Calculated properties

* delafossite CuScO2 [R-3m]: DFT-r2SCAN shear modulus 49 GPa, Young's modulus 134 GPa
* IrZn [Pm-3m], (110) surface: DFT-r2SCAN work function 5.0 eV
* sodium wolframate (Na$_2$WO$_4$) [Cmcm, No. 63]: DFT-r2SCAN density 4.65 g/cm³, energy above competing phases 45 meV/atom, cohesive energy 5.36 eV/atom
* mercury difluoride (HgF$_2$) [P$\bar{3}$m1, No. 164]: r2SCAN+rVV10 density 9.42 g/cm³, energy above competing phases 103 meV/atom, cohesive energy 2.36 eV/atom; vs experimental value: HgF2 (Fm-3m): cohesive energy 2.25 eV per atom (heats of formation)
* strontium chromate(VI) (SrCrO$_4$) [I4$_1$/a, No. 88]: r2SCAN+rVV10 density 4.14 g/cm³, energy above competing phases 10 meV/atom, cohesive energy 5.43 eV/atom; vs experimental value: SrCrO4 (monoclinic, P21/c): density 3.895 g/cm³ (288 K)
* H$_2$N–Si(μ-O)Si(NH)–Cl dimer structure subjected to +0.5% strain: VASP (PBE, initial state) Si 2p shift of the left atom 0.60 eV, Si 2p shift of the right atom 1.02 eV
* Nb3Os2CuSn3 [Imm2], (010) surface, another cut: DFT-r2SCAN (remark: may be polar) surface energy 2.0 J/m2
* intermetallic Ba$_2$IrGa [Pnma, No. 62]: DFT-r2SCAN net magnetic moment 0.0 μB/atom
* HfSeS [F$\bar{4}$3m, No. 216], (311) facet: r2SCAN+rVV10 surface energy 0.9 J/m2
* copper aluminium disulphide (CuAlS$_2$) [Pmc2$_1$, No. 26]: HSE06+D3 formation energy -1.0 eV/atom
* SnSiS$_3$ [Pna2$_1$, No. 33]: r2SCAN+rVV10 density 3.27 g/cm³, cohesive energy 4.12 eV/atom
* barium magnesium silicide BaMg$_4$Si$_3$ [P4/mmm, No. 123]: DFT-r2SCAN volume 23 Å³/atom; vs experimental value: volume 22.90 Å³/atom (293 K, diffraction)